Formula; Space group; Theory; Result; measured
L12 Tl3La; -; DFT (r2SCAN); bulk elastic modulus 50 GPa; -
Hf2BiRbO6; No. 38; HSEsol; volume per atom 14.0 Å^3/atom; -
Cu3K3P2; No. 166; DFT (PBE); "mass density 3.20 g/cc; ΔE vs. competing phases -52 meV per atom; cohesive energy per atom 2.86 eV/atom"; -
Pd3LaO; No. 129; DFT (r2SCAN); formation energy -1.34 eV/atom; -
Zn2Cu2Eu3P4; No. 164; DFT (r2SCAN); bulk elastic modulus 76 GPa; -
Sn2InNa; No. 20; DFT (r2SCAN); "mass density 5.16 g/cc; cohesive energy per atom 2.69 eV/atom"; -
Co2Th; No. 65; DFT (r2SCAN); volume per atom 18.6 Å^3/atom; -
PbPdEu; No. 62; DFT (PBE); magnetic moment 2.32 μB/atom; saturation moment per atom = 2.133 μB (powder, in a saturating field, 3 K, vibrating sample magnetometry at 80 kOe)